{"compound": "Ta₃AlC", "space_group": "Pm-3m", "method": "r2SCAN", "density [g/cm³]": 12.42, "mean distance to the nearest neighbour [Å]": 2.311, "lattice constant a [Å]": 4.269, "mean distance from the Ta site to its 2 nearest neighbours [Å]": 2.134}
{"compound": "Cs₂GeCl₆", "space_group": "Fm-3m", "method": "PBEsol", "density [g/cm³]": 3.446, "mean distance to the nearest neighbour [Å]": 2.602, "lattice constant a [Å]": 10.20, "mean distance from the Ge site to its 6 nearest neighbours [Å]": 2.312, "experimental value": "density = 3.45 g/cm³ ((NH4)2PtCl6 type, single crystal), a = 10.23 Å (K2PtCl6 type)"}
{"compound": "Heusler ZrCu2Al", "space_group": "Fm-3m", "method": "PBEsol", "density [g/cm³]": 6.917, "mean distance to the nearest neighbour [Å]": 2.674, "lattice constant a [Å]": 6.176, "mean distance from the Al site to its 8 nearest neighbours [Å]": 2.674, "experimental value": "a = 6.216 Å"}
{"compound": "AgCuSn₂", "space_group": "P3m1", "method": "r2SCAN", "density [g/cm³]": 8.158, "mean distance to the nearest neighbour [Å]": 2.749, "lattice constant a [Å]": 3.263, "lattice constant c [Å]": 9.027, "mean distance from the Sn site to its 12 nearest neighbours [Å]": 3.207}
{"compound": "Y₃Tl₂Zn", "space_group": "P-3m1", "method": "PBEsol", "density [g/cm³]": 8.280, "mean distance to the nearest neighbour [Å]": 3.128, "lattice constant a [Å]": 5.187, "lattice constant c [Å]": 6.377, "mean distance from Tl to its 8 nearest neighbours [Å]": 3.184, "mean distance from Zn to its 8 nearest neighbours [Å]": 3.173}
{"compound": "shandite-type Ni₃In₂S₂", "method": "PBEsol", "density [g/cm³]": 7.129, "mean distance to the nearest neighbour [Å]": 2.299, "lattice constant a [Å]": 5.320, "lattice constant c [Å]": 13.39, "mean distance from the In site to its first shell of neighbours [Å]": 2.725, "experimental value": "a = 5.37, c = 13.53 Å (shandite, 300 K, hexagonal setting, X-ray diffraction)"}
{"compound": "YScAl2N4", "space_group": "P4mm", "method": "r2SCAN", "density [g/cm³]": 4.576, "mean distance to the nearest neighbour [Å]": 1.987, "lattice constant a [Å]": 3.213, "lattice constant c [Å]": 8.570, "mean distance from the Al site to its 6 nearest neighbours [Å]": 2.167}
{"compound": "Hf", "space_group": "Im-3m", "method": "PBEsol", "density [g/cm³]": 13.97, "mean distance to the nearest neighbour [Å]": 3.020, "lattice constant a [Å]": 3.487, "shortest distance from Hf to another atom [Å]": 3.020, "experimental value": "density = 12.61 g/cm³ (bcc, 2273 K), a = 3.62 Å (β, cubic, high-temperature phase)"}